DFT results

HSE06 hybrid DFT run on Na3CrH6 (C2/m) finished: computed energy band gap = 4.50 eV
HSEsol run on Sc2Sb2Se3Te3 (Pm), at 4 GPa finished: computed energy band gap = 0.53 eV
vdW-DF-C09 run on Ir3CuN (Pm-3m) finished: computed energy band gap = 0.00 eV
HSE06 hybrid DFT run on In5N4P (R3m), +2% uniaxial deformation along [11-20] finished: computed energy band gap = 0.00 eV
HSE06 hybrid DFT run on CaAuAs (P4/nmm) finished: computed energy band gap = 0.00 eV
PBEsol0 run on C8H7ClO2Ru (P-1), at 2 GPa finished: computed energy band gap = 4.69 eV
DD-PBE0 run on C10H10Cl4N2Pt (C2/m), at 6 GPa finished: computed energy band gap = 2.76 eV
HSE06+D3 run on C5H3I2N (Fmm2), at 2 GPa finished: computed energy band gap = 3.75 eV
HSE03 run on Pb2AuO2I (R-3m) finished: computed energy band gap = 2.40 eV
r2SCAN meta-GGA run on Ti6MnCo (Fmmm) finished: computed energy band gap = 0.00 eV
GGA-PBEsol run on MgZnPb4Sn2Se4S4 (Pm), at 4 GPa finished: computed energy band gap = 0.00 eV
r2SCAN meta-GGA run on ordered Mg0.8Zn0.2S (R3m) finished: computed energy band gap = 3.31 eV
HSE06 hybrid DFT run on Sr2Cu2O5 (Pbam), -1% uniaxial strain along [001] (remark: doubtful) finished: computed energy band gap = 0.58 eV
vdW-DF-cx run on RhPt3 (Pm-3m), +2.4% biaxial strain in the (001) plane, other dimensions held finished: computed energy band gap = 0.00 eV
PBEsol+DMFT run on CoPd2 (I4/mmm) finished: computed energy band gap = 0.00 eV
sX-LDA run on Hg2SeTe (P-4m2), P-4m2 order with 67% unlike pairs finished: computed energy band gap = 0.00 eV
rev-vdW-DF2 run on RhSeBr (P3m1) finished: computed energy band gap = 0.79 eV
HSE06 hybrid DFT run on Rh4Sb4SeS3 (R3), +3% equibiaxial strain in (0001) finished: computed energy band gap = 1.17 eV
PBEsol+D3 run on ZnO (R3m), -2% equibiaxial strain in (10-10) finished: computed energy band gap = 0.83 eV; vs measured: unstrained ZnO (P63mc): band gap = 3.3 eV (298 K)
DD-RSH-CAM run on BaH4O2Br2 (C2/m) finished: computed energy band gap = 8.40 eV
HSE06+D3 run on α-As2Te3 (C2/m), -2.4% (100) biaxial strain, out-of-plane dimension fixed finished: computed energy band gap = 0.59 eV; vs measured: unstrained As2Te3 (C2/m): band gap = 0.43 eV
Hartree-Fock run on pyrite-type PbO2 (Pa-3), +1% uniaxial strain along [111] finished: computed energy band gap = 6.78 eV; vs measured: unstrained PbO2 (β, P42/mnm): optical gap = 1.7 eV
DFT-LDA run on In3NiAl3Ge2 (P-62m) finished: computed energy band gap = 0.00 eV
DD-RSH-CAM+SOC run on C4Se6 (P21/c) finished: computed energy band gap = 2.14 eV